Computed values

According to LDA, ordered Sn0.375Si0.625 (Amm2, #38) (remark: without LO-TO splitting) has a highest-frequency Γ mode without LO–TO splitting of 443 cm-1.

At the r2SCAN level, C3Ge3Sn2 (P3m1, #156) shows a density of states within about 0.2 eV of the Fermi energy of 0.112 states/eV per atom.

At the PBE level, Al3InO8Zn2 (R-3m, #166) (under an applied pressure of 4 GPa) shows a mean atomic volume of 10.4 Å3/atom.

At the MS2 level, BN (F-43m, #216) shows a directionally averaged hole effective mass (harmonic mean) of 0.522 m₀.

At the PBE level, PdSi2Zr (Pmn21, #31) (+1% uniaxial deformation along [001]) shows a density of states within about 0.2 eV of the Fermi energy of 0.278 states/eV per atom.

At the PBE0@PBE level, a nanosheet of AsSSbTe2 (ε_biax = +1% in plane) shows a calculated band-gap energy of 1.66 eV.

According to PBE, InOCl (Fddd) has a density of 5.493 g/cm3, a mean NN distance of 2.317 Å, a lattice parameter a of 7.609 Å, a b lattice parameter of 9.594 Å, a c-axis lattice parameter of 11.02 Å and a mean distance between the chlorine site and the 2 closest atoms of 2.562 Å. Experiment gives InOCl (Pmmn) a density of 4.64 g/cm³.

At the PBEsol level, CoNiRu2Si8 (Cm, #8) (-2% uniaxial deformation along [010]) shows a longest Si bond length in the first coordination shell of 2.811 Å and a mean strain normal to the load axis of 0.750 %.

At the r²SCAN+rVV10 level, N2VZr (R-3m, #166) shows a density of states within about 0.2 eV of the Fermi energy of 0.487 states/eV per atom and a Fermi-surface average of v_F of 4.278 10⁵ m/s.

At the PBE level, N6Ti5Zr (C2/m, #12) shows a mean atomic volume of 10.0 Å3/atom.

At the rev-vdW-DF2 level, MgO2Pb (P4mm, #99) (keeping the MgSnO2 lattice) shows a calculated band-gap energy of 2.03 eV.

According to PBE, ordered Sc0.5Al0.5N (Cm, #8) (keeping the GaAlN2 lattice) has a calculated E_g (direct) of 3.526 eV.

According to PBEsol, Cu2TiSnO6 (R3) has a ΔH_f of -1.57 eV/atom.

According to PW91, Nb3Sn (Pm-3m, #221) (biaxial ε_∥ = -0.5%, (111) plane) (remark: doubtful) has a Fermi-surface average of v_F of 2.959 10⁵ m/s.

At the PET-MAD-S 1.6 (machine-learned potential) level, Ta3VS10 (Pm) (remark: doubtful: it relaxed to a cell whose proportions differ from the given one's by over 8%; without LO-TO splitting) shows a highest-frequency Γ mode without LO–TO splitting of 610 cm-1.

According to PET-OMat-S (machine-learned potential), ordered Sn0.2Si0.8C (R3m, #160) (biaxial ε_∥ = +2%, (10-10) plane) has a mean atomic volume of 12.0 Å3/atom.

At the PBEsol level, AgCl (P63mc, #186) shows a density of 4.667 g/cm3, a mean NN distance of 2.544 Å, a lattice parameter a of 4.201 Å, a c-axis lattice parameter of 6.673 Å and a mean distance between the silver site and the 4 closest atoms of 2.550 Å. When AgCl (cerargyrite, Fm-3m) is measured, the density is 5.56 g/cm³ (given as specific gravity).

According to PET-OMat-S (machine-learned potential), Si (Ia-3, #206) has a H_V (empirical estimate) of 7.691 GPa, a polycrystalline longitudinal elastic wave velocity v_l of 7.706 km/s, a S-wave velocity of the polycrystalline material of 4.485 km/s and a θ_D from the mean sound velocity of 560.9 K. When Si (Ia-3) is measured, the Debye temperature is 517 K (polycrystal, calorimetric, low-temperature heat capacity). When Si (Fd-3m) is measured, the microindentation hardness is 1150 kgf/mm², the longitudinal speed of sound is 9.04 km/s and the transverse speed of sound is 5.41 km/s.

At the LDA level, wurtzite InP (P63mc) shows an electron band mass of 0.05 m₀. Experiment gives InP (P63mc) an electron mass of 0.078 m_e (nanostructure, along c, magneto-photoluminescence up to 29 T).

At the PET-OMat-S (machine-learned potential) level, Li3LaBi2 (P-3m1) shows a lowest optical phonon frequency at Γ (imaginary shown as negative) of 60.68 cm-1.

At the GFN1-xTB (tight binding) level, Al4AsP2Sb (Pmm2, #25) (remark: without LO-TO splitting) shows a highest-frequency Γ mode without LO–TO splitting of 416 cm-1.

At the AM05 level, TiSn2SiO8 (P3m1) shows a directionally averaged hole effective mass (harmonic mean) of 3.059 m₀.

At the LDA level, AuInTe2 (P-6m2, #187) (under an applied pressure of 2 GPa) shows a lattice parameter a of 4.577 Å, a c-axis lattice parameter of 20.47 Å, a density of 7.606 g/cm3, a mean NN distance of 2.728 Å, a smallest first-neighbour distance of gold of 2.642 Å and a volume strain ε_V of -5.338 %.

According to PBE, a nanosheet of Te3Y2 has a mean NN distance of 3.035 Å, a geometric thickness (center to center of the outermost atoms) of 7.173 Å, a lattice parameter a of 4.391 Å and an average distance from the Te site to its first coordination shell of 3.110 Å.